| crystal | space group | system | method | remark | volume [Å3/atom] | measured |
|---|---|---|---|---|---|---|
| La$_3$Ag$_2$Al | P-3m1 | - | r²SCAN | - | 27.9 | - |
| TiNbPd$_4$ | Cmmm | - | PET-MAD-S 1.6 (machine-learned potential) | - | 15.6 | - |
| InGa$_2$Bi$_3$ | I-4m2 | - | SG4 | - | 33.6 | - |
| Ca$_2$ZrO$_4$ | Pbam | - | GGA-PBEsol | - | 13.0 | - |
| 2H-NbS2 | P63/mmc | - | GFN1-xTB (tight binding) | doubtful: it relaxed to a cell whose proportions differ from the given one's by over 8% | 15.6 | - |
| YZrCu$_2$Ge$_2$ | P-6m2 | - | optB88-vdW | - | 18.0 | - |
| TaPt2 | Cmcm | +0.75% uniaxial strain along [100] | optB88-vdW | - | 16.5 | unstrained TaPt2 (Cmcm): volume = 15.90 Å³/atom (diffraction) |
| Al$_2$Si$_2$O$_7$ | C2/m | - | GGA-PBEsol | - | 9.8 | - |